Compound & Space group & Case & experiment & Theory & Result \\
\hline
Pd$_{2}$NiRu$_{5}$ & #139 & - & - & r2SCAN & E$_{form}$ 0.23 eV per atom \\
CuInSSe & #24 & -1.5% axial strain in the [001] direction & unstrained CuInSSe (alloy, I-42d): band gap = 1.2 eV & HSE06 & calculated direct band gap 1.046 eV; E$_{strained}$ − E$_{unstrained}$ 0.694 meV/atom; uniaxial tensile stress (negative in compression) -0.639 GPa \\